{"compound": "monoclinic CdV2O6", "space_group": "C2/m, No. 12", "method": "DFT (PBEsol)", "formation energy from the elements [eV atom⁻¹]": -2.16}
{"compound": "hexagonal WSSe", "space_group": "P-6m2, No. 187", "system": "Mo atom occupying a W lattice site (next to 6 S), 1 of 8 replaced", "method": "DFT-LDA", "remark": "doubtful: it includes the strain energy of another functional's geometry", "substitution energy E_sub [eV]": -0.21}
{"compound": "β-GaS", "space_group": "P6_3/mmc, No. 194", "system": "neutral Ga-on-S antisite defect, cell size N_atoms = 32", "method": "DFT-LDA", "remark": "doubtful: the moment doesn't fit the electron count, so bands are partly filled on this k-mesh", "net spin magnetic moment per cell [μB]": 0.555, "largest single-site spin moment (m_max) [μB]": 0.172}
{"compound": "orthorhombic tridymite (SiO2)", "space_group": "C2221", "system": "(110) surface, 4.4 Å film", "method": "MACE-MPA-0 (machine-learned potential)", "surface energy [J m-2]": 0.57, "lab value": "SiO2 (phase not stated): mean surface energy = 0.307 J/m² (silica)"}
{"compound": "TiNbGe4", "space_group": "C2", "system": "Sc substituting for Ti, 1 in 5", "method": "DFT (PBE)", "substitution energy E_sub [eV]": -0.65}
{"compound": "hexagonal TiMoN2(11-20) surface", "space_group": "P-6m2, No. 187", "system": "7.1 Å thick layer", "method": "PET-OMAD-S (machine-learned potential)", "surface energy [J m-2]": 2.80}
{"compound": "Ta2N2SeS", "space_group": "P4mm", "method": "PET-OMat-S (machine-learned potential)", "shear modulus (VRH average) [GPa]": 74.80, "Young's modulus (Voigt–Reuss–Hill average) [GPa]": 197.7, "E_mix (ref. TaNS and TaNSe, both P4/nmm) [meV per atom]": 9.419, "Poisson's ratio (Voigt–Reuss–Hill average)": 0.322, "longitudinal acoustic velocity (polycrystalline average) [km/s]": 5.270, "polycrystalline shear wave velocity [km/s]": 2.704}
{"compound": "hexagonal WMo2TaN4", "space_group": "P-6m2, No. 187", "system": "Sn atom occupying a Mo lattice site, 1 of 8 replaced", "method": "DFT (r2SCAN)", "density of electronic states g(E) within roughly 0.4 eV on either side of the Fermi level [states/eV per atom]": 0.301}
{"compound": "orthorhombic LiGaO2(010) surface", "space_group": "Pna2_1, No. 33", "system": "9.6 Å thick layer", "method": "DFT (r2SCAN)", "mean nearest-neighbour distance [angstrom]": 1.840, "extent of the slab's atomic coordinates along the surface normal [angstrom]": 8.129, "separation of the closest pair of atoms [angstrom]": 1.738}
{"compound": "1T-NiTe2", "space_group": "P-3m1", "system": "(11-20) surface, 9.7 Å film", "method": "DFT (r2SCAN)", "E_vac − EF [eV]": 4.76, "lab value": "NiTe2 (P-3m1): work function = 4.5 eV (single crystal, (0001) face, 300 K, low-energy cutoff in two-photon photoemission)"}
{"compound": "La2Al2I", "space_group": "P63/mmc", "method": "revPBE", "density of electronic states g(E) within roughly 0.2 eV on either side of the Fermi level [states/eV per atom]": 0.402}
{"compound": "rhombohedral GeSnPCl(11-20) surface", "space_group": "R3m, No. 160", "system": "3.9 Å thick layer", "method": "DFT (PBEsol)", "EA [eV]": 3.88}
{"compound": "CdZnSiO4", "space_group": "I212121", "system": "F substituting for O (site 2 of 2), 1 in 16", "method": "PBEsol+D3(BJ)", "remark": "doubtful: it includes the strain energy of another functional's geometry", "substitution energy E_sub [eV]": 0.93}
{"compound": "tetragonal AgCu", "space_group": "P4/nmm, No. 129", "method": "DFT (r2SCAN)", "cell parameter a [angstrom]": 2.821, "unit cell dimension c [angstrom]": 7.241}
{"compound": "cubic ordered Mg0.25Cd0.75O", "space_group": "P-43m, No. 215", "system": "neutral H interstitial defect, cell size N_atoms = 32", "method": "DFT (PBE)", "computed widest gap in the density of states around EF [eV]": 0.411, "computed electronic gap between occupied and empty levels [eV]": 0.000}
{"compound": "dhcp Al", "method": "DFT (PBEsol)", "mean atomic volume [Å³/atom]": 16.2, "lab value": "Al (Fm-3m): volume = 16.60 Å³/atom (diffraction)"}
{"compound": "fcc La(110) surface", "system": "10.9 Å thick layer", "method": "DFT (PBEsol)", "mean nearest-neighbour distance [angstrom]": 3.527, "extent of the slab's atomic coordinates along the surface normal [angstrom]": 8.833, "separation of the closest pair of atoms [angstrom]": 3.502}
{"compound": "trigonal MgAl2SiO6", "space_group": "P-3m1, No. 164", "system": "neutral Mg-site vacancy, cell size N_atoms = 40", "method": "r2SCAN+D4", "net spin magnetic moment per cell [μB]": 2, "largest single-site spin moment (m_max) [μB]": 0.295}
{"compound": "antifluorite K2PtCl6(111) surface", "system": "17.3 Å thick layer", "method": "DFT (PBEsol)", "remark": "doubtful: it includes the strain energy of another functional's geometry", "surface energy [J m-2]": 0.08}
{"compound": "trigonal ordered Cd0.5Hg0.5Te", "space_group": "P3m1, No. 156", "method": "DFT (r2SCAN)", "remark": "doubtful: it includes the strain energy of another functional's geometry", "formation energy from the elements [eV atom⁻¹]": -0.39}
{"compound": "monoclinic ordered W0.5Mo0.5Se2", "space_group": "C2/m, No. 12", "method": "HSE06@PBE", "computed direct gap Eg,dir [eV]": 1.667, "lab value": "W0.5Mo0.5Se2 (alloy, P63/mmc): smallest direct gap = 1.6 eV (80 K, reflectance)"}
{"compound": "trigonal W2Ta(10-10) surface", "space_group": "P-3m1, No. 164", "system": "7.9 Å thick layer", "method": "DFT (PBE)", "density of electronic states g(E) within roughly 0.2 eV on either side of the Fermi level [states/eV per atom]": 0.977}
{"compound": "orthorhombic ordered PbS0.8Se0.2", "space_group": "Immm, No. 71", "method": "AM05", "remark": "doubtful", "hole effective mass (harmonic mean over directions) [m0]": 0.141}
{"compound": "trigonal SnSSe", "space_group": "P-3m1, No. 164", "system": "neutral Sn self-interstitial, relative to the pure elements, supercell of 24 atoms", "method": "r2SCAN+D3(BJ)", "defect formation energy [eV]": 0.87}